Calculated properties

compound	space group	case	functional	volume per atom [Å³/atom]	measured
Pb$_{2}$SiGe$_{2}$C	P3m1, trigonal	-	MS-PBEl	24.0	-
Li$_{2}$HgBr$_{4}$	I-42m, tetragonal	pressurized to 1.5 GPa	PET-OMAD-S+D3(BJ) (machine-learned potential)	24.3	-
HfZrInN	P-3m1, trigonal	-	MACE-MPA-0 (machine-learned potential)	17.2	-
TaW2CN2	C2	at 5 GPa	DFT (r2SCAN)	10.3	-
rhombohedral Bi	R-3m, rhombohedral	biaxially strained by +1.6% in the (11-20) plane	hybrid DFT (HSE06)	36.8	unstrained Bi (R-3m): volume = 35.38 Å³/atom (diffraction)
HfSSe	P3m1, trigonal	-	PET-OMat-S+D3(BJ) (machine-learned potential)	22.9	-
Al5InSbAs5	Cm	-	hybrid DFT (HSE06)	25.5	-
ScBiS$_{3}$	R3c, rhombohedral	-	DFT (LDA)	22.8	-
Ruddlesden-Popper Sr$_{2}$TiO$_{4}$	I4/mmm, tetragonal	biaxially strained by +1.5% in the (110) plane	DFT (r2SCAN)	13.9	unstrained Sr2TiO4 (I4/mmm): volume = 13.58 Å³/atom (diffraction)
Cr$_{2}$Mn$_{3}$Al	P4/mmm, tetragonal	biaxially strained by +1.5% in the (001) plane	MS-B86bl	11.4	-
YNbO$_{4}$	P2/c, monoclinic	-	PET-OMat-S (machine-learned potential)	12.6	YNbO4 (C2/c): volume = 12.36 Å³/atom (diffraction)
ZnTiPt$_{6}$	P4/mmm, tetragonal	-	r2SCAN+SOC	14.8	-
InBN$_{2}$	P-4m2, tetragonal	biaxially strained by +1.5% in the (110) plane	PET-MAD-S 1.6 (machine-learned potential)	10.1	-
Nb$_{2}$TiSnS$_{8}$	P-1, triclinic	uniaxial strain ε = +1.5% along [001]	rVV10	21.6	-
ScNi$_{4}$Au	F-43m, cubic	uniaxial strain ε = +3.6% along [111]	r2SCAN+SOC	13.0	-
SrPtWO6	P312	-	DFT (r2SCAN)	14.1	-